Computed values

1. tungsten selenide (WSe2), nanosheet, lattice fixed to that of WS2: rev-vdW-DF2 electron affinity 3.65 eV
2. LaPt5 [P6/mmm], +1.6% uniaxial strain along [1-100], other dimensions held: r2SCAN energy relative to the unstrained cell 4.063 meV/atom, uniaxial stress, positive in tension 4.141 GPa
3. intermetallic LiPdCu [No. 74]: SevenNet-0 (machine-learned potential) bulk modulus 101 GPa
4. GaAl3AsSb3 [No. 8], biaxial ε∥ = -1%, (100) plane: HSE06@PBE calculated band gap 1.14 eV
5. zircon (ZrSiO4), uniaxial strain ε = +1.5% along [001]: PET-OMat-S (machine-learned potential) volume 11.3 Å³ per atom [measured: unstrained ZrSiO4 (I41/amd): volume 10.93 Å³/atom (diffraction)]
6. Ge3Si3N8 [No. 174]: PBEsol (remark: doubtful) hole mass (harmonic mean over directions) 4.785 m_e
7. lanthanum gadolinium oxide (LaGdO3) [No. 156]: r2SCAN (remark: doubtful: it includes the strain energy of another functional's geometry) formation energy -3.73 eV per atom
8. indium gallium aluminum nitride (InGa4AlN6) [No. 156]: PBEsol mean electron effective mass 0.17 electron masses
9. intermetallic K2TlIn [No. 216]: PBE+D3(BJ) formation energy -0.12 eV per atom
10. hafnium oxide (HfO2) [No. 29], biaxial ε∥ = +1%, (001) plane: PBE longest distance from Hf to its first shell of neighbours 2.311 Å, strain normal to the (001) plane -0.540 %
11. Ba4CaZr5O15 [Cmmm], +1% uniaxial strain along [001]: PBE lattice constant a 5.948 Å, lattice constant b 29.66 Å, lattice constant c 4.252 Å, density 5.692 g/cm³, mean distance to the nearest neighbour 2.268 Å, shortest distance from Ba to its first shell of neighbours 2.930 Å
12. SnSi4C5 [No. 156], uniaxial strain ε = +1% along [0001]: MACE-MPA-0 (machine-learned potential) volume 11.7 Å³ per atom